kesterite Cu2ZnGeS4 (I-4), +3% biaxial strain in the (110) plane, other dimensions held by PBE0-1/3 => calculated band gap 3.18 eV [measured: unstrained Cu2ZnGeS4 (I-4): band gap = 2.07 eV (300 K, optical transmission)]
AlZn2SbSO5 (P1) by DFT-LDA => calculated band gap 1.00 eV
Pb4ZnSSe4 (R3m) by GGA-PBEsol => calculated band gap 0.49 eV
Hf2NbMo3 (R-3m) by HSEsol+SOC => calculated band gap 0.00 eV
RbLiTe (P4/nmm) by HSE => calculated band gap 3.08 eV
α-PbO2-type SnO2 (Pbcn), +5.4% shear deformation between [010] and [100] by DSH => calculated band gap 4.24 eV [measured: SnO2 (Pbcn): band gap = 3.74 eV (film, optical transmission)]
LiZnPSe4 (I-4) by r2SCAN0 => calculated band gap 3.58 eV
GeSi2 (I41/amd) by HSE => calculated band gap 1.08 eV
Y2Pt2Cd (C2/m) by r²SCAN => calculated band gap 0.00 eV
InAl4PAs4 (R3m), under uniaxial strain of -1.5% in the [0001] direction by HISS => calculated band gap 1.77 eV
Ru2Ni (P-3m1), +0.8% biaxial strain in the (0001) plane by DFT-LDA => calculated band gap 0.00 eV
AuGaS2 (I-42d) by GW (G0W0@HSE06) => calculated band gap 1.13 eV
Cu2HfAs2 (P-3m1) by WC => calculated band gap 0.00 eV
Li2CdSiSeSTe2 (Cm) by HSE => calculated band gap 1.73 eV
GaAlN2 (P4/nmm), P = 2.5 GPa by HSE => calculated band gap 3.47 eV
Rb2CaCl2I2 (I4/mmm), +2% biaxial strain parallel to (001) by TASK => calculated band gap 6.08 eV
Pt4AuCuSn2 (Amm2), at the lattice parameters of Ni4AuCuSn2 by HSE => calculated band gap 0.00 eV
In7PSb6 (I-4m2) by HSE => calculated band gap 0.28 eV
GaAlBP3 (Imm2) by M06 => calculated band gap 2.35 eV
rhombohedral Al4C3 (R-3m) by HSE => calculated band gap 2.18 eV [measured: band gap = 2.0 eV (approximate value)]
Sr2Ga2Al2TeS7 (Cm), +2.4% uniaxial strain along [100] by PBEsol+D3(BJ) => calculated band gap 2.71 eV
Co4HfZrSi4 (Cmmm) by HSE => calculated band gap 0.00 eV
wurtzite CdSe by TPSS => calculated band gap 0.83 eV [measured: band gap = 1.7 eV (hexagonal)]
LiTaO2 (P63/mmc) by HSE => calculated band gap 2.72 eV